Computed values

| compound | space group | system | functional | remark | result | lab value |
|---|---|---|---|---|---|---|
| BaSrTiZrO6 | F-43m | -2.4% biaxial strain in the (001) plane | GGA-PBE | doubtful | hole mass (harmonic mean over directions) 1.207 m_e | - |
| In4PAs2Sb | Pm, no. 6 | - | GGA-PBE | - | lattice constant a 7.650 Å; lattice constant b 4.413 Å; lattice constant c 7.659 Å; density 5.191 g/cm³; mean distance to the nearest neighbour 2.662 Å; β of the conventional cell 109.5 ° | - |
| Sb2Se2Te | - | sheet, -1.6% biaxial strain in its plane | LDA | - | hole mass (harmonic mean over directions) 0.224 m_e; energy relative to the unstrained cell 4.519 meV/atom; mean in-plane stress, positive in tension -1.577 N/m | - |
| Sb2SeTe2 | - | sheet, +0.5% biaxial strain in its plane | HSE06@PBE | doubtful: the step to a band edge, which was taken from another method's bands, may not hold here | calculated band gap 1.16 eV | - |
| SbAlPAs | P3m1, no. 156 | - | GGA-PBEsol | - | energy of formation 0.02 eV/atom | - |
| SnSi4Ge5 | Imm2, no. 44 | +2% biaxial strain in the (001) plane, other dimensions held | GGA-PBEsol | doubtful: the gap is so narrow that the bands may be inverted | hole mass (harmonic mean over directions) 0.092 m_e | - |
| rubidium calcium manganese fluoride (Rb2CaMnF6) | P4/mmm, no. 123 | - | r²SCAN | - | net moment 0.00 μB/atom | - |
| zinc hafnium tin oxide (Zn2HfSnO6) | R3, no. 146 | +0.8% biaxial strain in the (11-20) plane | PBE0@PBE | - | calculated smallest direct gap 5.239 eV | - |
| SnPb2Si3Ge6 | P31m, no. 157 | -1.6% biaxial strain in the (0001) plane | r²SCAN | - | energy relative to the unstrained cell 6.266 meV/atom; mean in-plane stress, positive in tension -2.493 GPa | - |
| lutetium silver nickel oxide (LuAgNi6O8) | R-3, no. 148 | - | PBE+U | - | volume 11.3 Å³/atom | - |
| ScGaO3 | R32 | +1.2% biaxial strain in the (0001) plane | r²SCAN | - | calculated smallest direct gap 4.359 eV | - |
| hexagonal InGaO3 | - | at 6 GPa | HSE06@PBE | - | calculated smallest direct gap 3.654 eV | InGaO3 (β-Ga2O3 type, C2/m) at ambient pressure: band gap 3.3 eV (approximate) |
| HfZrSnS6 | P3m1 | - | PBE+D3(BJ) | - | mean electron mass 0.54 m_e | - |
| cobalt aluminide | Pm-3m, no. 221 | on the lattice of RuAl | r²SCAN | - | elastic constant C44 94.22 GPa; largest spin moment on one atom 0.505 μB; longitudinal speed of sound in a polycrystal 5.022 km/s; transverse speed of sound in a polycrystal 3.265 km/s; elastic Debye temperature 450.4 K | unstrained CoAl (Pm-3m): Debye temperature 630 K (calorimetric, adiabatic low-temperature calorimetry) |
| CuGeAs | F-43m, no. 216 | - | GGA-PBE | - | density of states within about 0.2 eV of the Fermi level 0.240 states/eV per atom; mean Fermi velocity 5.135 10⁵ m/s; shear modulus (Hill average) 18.98 GPa; Young's modulus (Hill average) 52.87 GPa; elastic constant C11 121.1 GPa; elastic constant C12 63.08 GPa | - |
| Ga3AlP3As | R3m, no. 160 | +3% biaxial strain in the (0001) plane, other dimensions held | GFN1-xTB (tight binding) | - | energy relative to the unstrained cell 18.99 meV/atom; mean in-plane stress, positive in tension 4.216 GPa | - |